Computed values

| formula | space group | case | theory | remark | net moment [μB per atom] | expt. |
|---|---|---|---|---|---|---|
| BaFe2HfO6 | R32, rhombohedral | - | WC | - | 0.6 | - |
| LaNdO3 | P3m1 | - | r²SCAN | - | 0.6 | - |
| Ba2MnHgS4 | P4/mmm | +3% shear strain between [100] and [001] | PBE | - | 0.5 | - |
| perovskite-type Mn4C | Pm-3m | -1% biaxial strain in the (111) plane | optB86b-vdW | doubtful | 0.0 | - |
| α-Fe | - | - | LDA (VWN) | - | 2.1 | saturation moment per atom 2.2 μB (bcc) |
| L12 PtNi3 | - | - | TPSS | - | 0.6 | saturation moment per atom 0.415 μB (Cu3Au type, 0 K, ordered state) |
| CoFeNi2 | P4mm, tetragonal | +2% uniaxial deformation along [001], cell otherwise fixed | PBE | - | 1.4 | - |
| GdLaBr6 | - | free-standing 2D crystal | LDA | - | 0.9 | - |
| W2Mn3Si | P6_3/mmc, hexagonal | -3.6% uniaxial deformation along [0001], cell otherwise fixed | AM05 | - | 0.6 | - |
| CoAg | P-6m2, hexagonal | biaxial ε_∥ = -1%, (11-20) plane | PBEsol | - | 0.8 | - |
| TbYNi4 | F-43m, cubic | biaxial ε_∥ = +1%, (001) plane | PBEsol | - | 1.0 | - |
| FeCl2 | R-3m, rhombohedral | biaxial ε_∥ = -0.75%, (0001) plane | LDA (VWN) | - | 1.3 | unstrained FeCl2 (R-3m): saturation moment per atom 1.467 μB (single crystal, in a saturating field, 4.2 K, saturation magnetisation above the metamagnetic transition) |
| NbMo2ReS8 | P-6m2, hexagonal | - | rVV10 | - | 0.0 | - |
| Fe3Co2Pd5 | C2/m, monoclinic | biaxial ε_∥ = -0.8%, (100) plane | LDA | - | 1.4 | - |
| La2ScRuO6 | P4/mmm | - | r²SCAN | - | 0.1 | - |
| PdNiAg2 | Pmmm, orthorhombic | alternating spin-up and spin-down (010) planes | PBEsol | - | 0.0 | - |
| BiMn2CoO6 | Cmc21 | - | PBE+U | - | 0.4 | - |
| Mn3InN | Pm-3m, cubic | - | PBE | - | 0.7 | saturation moment per atom 0.618 μB (perovskite, ferromagnetic, per Mn atom) |
| Cu2Co3Ni3 | P-4m2, tetragonal | - | PBE | - | 0.9 | - |
| WFe2Al | Fm-3m, cubic | - | PBE | not the ground state | 0.2 | - |
| Co4Zr3Ge6 | I4/mmm, tetragonal | - | PBE | - | 0.0 | - |
| Co10NiCu | P3m1, trigonal | - | LDA | - | 1.4 | - |
| SrAsFeMnO6 | R3, rhombohedral | - | PBE | - | 0.2 | - |
| Cs2Ni3PbF12 | R-3m, rhombohedral | - | r²SCAN | - | 0.1 | - |
| NiCoIn | P6_3/mmc, hexagonal | - | WC | - | 0.3 | - |
| TaReSe3Te | P3m1 | - | LDA | - | 0.0 | - |
| NiBrI | R3m, rhombohedral | biaxial ε_∥ = +4.5%, (0001) plane | vdW-DF-C09 | - | 0.0 | - |
| Fe5ZnO8 | F-43m, cubic | uniaxially strained by +0.5% along [111] | PBEsol | not the ground state | 0.6 | unstrained Zn0.5Fe2.5O4 (alloy, spinel, Fd-3m): saturation moment per atom 0.829 μB |
| Li2MnSiO4 | Fmm2, orthorhombic | - | PBE | - | 0.0 | - |
| Ca3VCAs2 | P-6m2, hexagonal | - | PBE | - | 0.3 | - |
| AgCuCr2Se4 | Cm, monoclinic | biaxial ε_∥ = +3%, (001) plane | r²SCAN | - | 0.8 | - |
| FeB | Pnma | spins ferromagnetic | PW91 | - | 0.6 | FeB (Pnma): saturation moment per atom 0.56 μB (extrapolated to 0 K) |